First-principles data

According to vdW-DF-cx, galena (PbS) (space group Fm-3m) (remark: without LO-TO splitting) has a highest-frequency Γ mode without LO–TO splitting of 79 1/cm. As measured, PbS (Fm-3m) has a highest zone-centre phonon of 65.04 cm⁻¹ (300 K, zone-centre TO phonon). According to LAK, YVO$_4$ (yttrium vanadate) (space group I4$_1$/amd) (remark: without LO-TO splitting) has a highest-frequency Γ mode without LO–TO splitting of 906 1/cm. As measured, YVO4 (I41/amd) has a highest zone-centre phonon of 892 cm⁻¹ (Raman scattering). At the HSEsol level, Li$_3$NiCoMnO$_6$ (space group C2) (remark: without LO-TO splitting) shows a highest-frequency Γ mode without LO–TO splitting of 646 1/cm. At the rev-vdW-DF2 level, tetragonal potassium hydrogen fluoride (remark: without LO-TO splitting) shows a highest-frequency Γ mode without LO–TO splitting of 1461 1/cm. Measurements on it find a highest zone-centre phonon of 1450 cm⁻¹ (infrared absorption between 90 and 293 K).